Computed values

body-centered cubic Mo, uniaxial [001] strain of -1.2% by DFT-r2SCAN -> volume 15.6 Å3/atom [measured: unstrained Mo (Im-3m): volume 15.58 Å³/atom (diffraction)]